DFT results

compound & symmetry & system & theory & remark & result & experimental value \\
\hline
TaNi & P4/nmm & - & PET-OMat-S (machine-learned potential) & - & G_VRH 69.39 GPa; Young's modulus (Voigt–Reuss–Hill average) 186.9 GPa; elastic stiffness coefficient c11 260.0 GPa; elastic stiffness coefficient c12 218.7 GPa; elastic stiffness coefficient c13 138.7 GPa; elastic stiffness coefficient c33 322.6 GPa & - \\
CdHg5Te6 & #156 & under uniaxial strain of +1.6% in the [0001] direction & LDA & - & cell volume per atom 34.1 Å3/atom & - \\
Sr2Ru2NiIrAs4 & C222 & -3.6% biaxial strain in the (010) plane, other dimensions held & r²SCAN & - & average nearest-neighbor distance 2.530 angstrom; minimum distance from Ru to its nearest neighbors 2.383 angstrom; first-shell Ru bond distance (max.) 2.384 angstrom & - \\
Ca2CdSeO6 & #146 & in the Ca2CdTeO6 lattice & GGA-PBEsol & - & low-frequency dielectric constant 19.4 & - \\
InGa3P2Sb2 & #156 & in the InAl3P2Sb2 lattice & PET-OMat-S (machine-learned potential) & without LO-TO splitting & top zone-centre optical mode 330 cm⁻¹ & - \\
L12 Fe3Ge & - & under uniaxial strain of -2% in the [111] direction & BEEF-vdW & - & cell volume per atom 12.0 Å3/atom & unstrained Fe3Ge (P63/mmc): volume = 12.21 Å³/atom (diffraction) \\
BaZn2Ni & #166 & - & GGA-PBEsol & - & bulk resistivity at room temperature 35.2 μΩ-cm & - \\
ordered Hg0.6Zn0.4S & #160 & - & Stillinger-Weber (force field) & - & wavenumber of the lowest-lying optical phonon at the Brillouin zone centre (negative if imaginary) 34.22 cm⁻¹ & - \\